Simulation summary

orthorhombic Ba<sub>3</sub>Br<sub>2</sub>Cl<sub>4</sub> (No. 38); revPBE0; computed band gap 6.48 eV
tetragonal MoFr<sub>2</sub>OI<sub>5</sub> (No. 107), uniaxial strain ε = -1.5% along [110]; DFT (PBEsol) (remark: not the ground state); net magnetic moment 0.11 μB/atom
hexagonal Li<sub>2</sub>Ba<sub>2</sub>SbBi (No. 187); SG4 (remark: without LO-TO splitting); highest zone-center phonon frequency 330 cm-1
orthorhombic CoFeMn<sub>2</sub>Ba<sub>2</sub>P<sub>4</sub> (No. 21), pressurized to 9 GPa; r²SCAN+SOC; volume 16.6 Å³/atom
monoclinic Ca<sub>6</sub>SeS<sub>5</sub> (No. 12); r²SCAN+D3(BJ)-ATM; formation energy -2.52 eV/atom
monoclinic Fe<sub>2</sub>RuOsP<sub>8</sub> (No. 12), uniaxial strain ε = +1% along [001]; SevenNet-0+D3(BJ) (machine-learned potential); volume 13.3 Å³/atom
tetragonal Al<sub>4</sub>CuRh<sub>2</sub> (No. 123); MS2; computed band gap 0.00 eV
Ti6Al2C (P-62m); MACE-MPA-0 (machine-learned potential) (remark: without LO-TO splitting); highest zone-center phonon frequency 275 cm-1
rhombohedral InRh<sub>2</sub>Fe (No. 166); r2SCAN meta-GGA (remark: not the ground state); density of states within about 0.4 eV of the Fermi level 0.592 states/eV per atom; largest spin moment on one atom 3.552 μB
zinc-blende ZnSe (F-43m); DFT-LDA; shear modulus (Hill average) 30.85 GPa; Young's modulus (Hill average) 80.94 GPa; energy relative to the wurtzite structure -5.10 meV/atom; Poisson's ratio (Hill average) 0.312; longitudinal speed of sound in a polycrystal 4.522 km/s; vs measured: shear modulus = 29.1 GPa, Young's modulus = 75.4 GPa (polycrystal, ultrasonic pulse-echo overlap), Poisson's ratio = 0.29, longitudinal speed of sound = 4.58 km/s
K2Mg3GeP4 (C222); GW (G₀W₀@HSE06); computed band gap 2.14 eV
orthorhombic BiSbIn<sub>2</sub>O<sub>6</sub> (No. 31); DFT-LDA; mean electron effective mass 0.57 m_e
β-Lu<sub>2</sub>Si<sub>2</sub>O<sub>7</sub>; DD-RSH-CAM+SOC; computed band gap 8.70 eV; vs measured: optical gap = 7.15 eV (10 K, exciton peak in synchrotron VUV luminescence excitation)
InB4N3P2 (Cm); DFT (PBEsol); mean distance from the In site to its 2 nearest neighbours 2.692 Å
AlB2-type Zn<sub>2</sub>Sc; DFT-LDA; lowest optical phonon at the zone centre (negative if imaginary) 119.4 cm⁻¹
monoclinic ordered SrS<sub>0.8</sub>Se<sub>0.2</sub> (No. 12); DFT (PBEsol); density 3.938 g/cm³; mean distance to the nearest neighbour 2.984 Å; lattice constant a 14.11 Å; lattice constant b 4.252 Å; lattice constant c 10.42 Å; β of the conventional cell 119.5 °
tetragonal ordered Mg<sub>0.5</sub>Zn<sub>0.5</sub>Se (No. 115); PET-MAD-S 1.6 (machine-learned potential); volume 24.5 Å³/atom
tetragonal Mg<sub>4</sub>GeSe<sub>5</sub> (No. 87), ε<sub>biax</sub> = +1% in the (001) plane; MACE-MPA-0 (machine-learned potential); energy relative to the unstrained cell 1.763 meV/atom; mean in-plane stress, positive in tension 1.286 GPa
Ba2Rh (P-3m1); HISS+SOC; computed band gap 0.00 eV
monoclinic GaAl<sub>2</sub>InPSb<sub>3</sub> (No. 8); HSE06 hybrid DFT; formation energy -0.28 eV/atom
cubic IrFe<sub>3</sub>N (No. 221); HSE06 hybrid DFT; net magnetic moment 2.00 μB/atom
CaGd2InS (P4/mmm); HSE06 hybrid DFT (remark: not the ground state); elastic constant C13 11.74 GPa; elastic constant C33 120.4 GPa; elastic constant C44 22.93 GPa; largest spin moment on one atom 7.179 μB; Poisson's ratio (Hill average) 0.242; longitudinal speed of sound in a polycrystal 4.181 km/s
LiNbTe2 (P63/mmc); HSE06 hybrid DFT (remark: without LO-TO splitting); highest zone-center phonon frequency 343 cm-1
In3Ga2P3Sb2 (R3m); MACE-MPA-0 (machine-learned potential); volume 27.7 Å³/atom
trigonal Ti<sub>3</sub>HfSi<sub>2</sub>C<sub>6</sub> (No. 156); r2SCAN meta-GGA; lowest optical phonon at the zone centre (negative if imaginary) 38.61 cm⁻¹
Ga2Al2PSb3 (R3m); DFT-LDA; volume 26.0 Å³/atom
tetragonal Ru<sub>2</sub>LaSiAs (No. 107); AM05; volume 17.6 Å³/atom
monoclinic Y<sub>4</sub>Ge<sub>2</sub>Br<sub>3</sub>Cl (No. 8); r²SCAN+D3(BJ); formation energy -1.87 eV/atom
orthorhombic InAl<sub>3</sub>Zn<sub>2</sub>Zr<sub>2</sub> (No. 69); DFT-LDA; computed band gap 0.00 eV
monoclinic ordered MoS<sub>1.75</sub>Se<sub>0.25</sub> (No. 8); optPBE-vdW; volume 19.2 Å³/atom
rhombohedral ordered Na<sub>0.5</sub>K<sub>0.5</sub>H (No. 160); r2SCAN meta-GGA; volume 18.2 Å³/atom
Mg4ZrSnO8 (P2/m); r2SCAN meta-GGA; mean electron effective mass 0.47 m_e